Simulation summary

- Pt4ScHfMg2Sr2 (space group C222): r2SCAN+rVV10 (remark: doubtful: it includes the strain energy of another functional's geometry) formation energy from the elements -0.93 eV/atom
- intermetallic Ni2PdInSn2 (space group Imma): PET-OMat-S (machine-learned potential) formation energy from the elements -0.31 eV/atom
- intermetallic Ca3Al4Cd2 (space group P-62m): r2SCAN+rVV10 formation energy from the elements -0.27 eV/atom
- BaAuH3 (space group R3m): r2SCAN+rVV10 formation energy from the elements -0.42 eV/atom
- tantalum diphosphide (space group C2/m): r2SCAN+SOC formation energy from the elements -0.75 eV/atom
- intermetallic Co4Ni2Al3In3 (space group I4/mmm): PBEsol formation energy from the elements -0.22 eV/atom
- tetragonal perovskite potassium niobate: MACE-MPA-0 (machine-learned potential) formation energy from the elements -2.60 eV/atom; vs experiment: KNbO3 (orthorhombic perovskite, Amm2): formation enthalpy = -1336 kJ/mol (powder, 298 K, oxide melt solution calorimetry with thermochemical cycle)
- TiRe3S5Te3 (space group P3m1): GAM (remark: doubtful: it includes the strain energy of another functional's geometry) formation energy from the elements 0.05 eV/atom